How well do first-principles methods describe Al2TiCl8 (C2/c)?

Volume. Calculations give 25.61 Å³/atom with r2SCAN+U+rVV10. In the lab it is 26.76 Å³/atom (diffraction).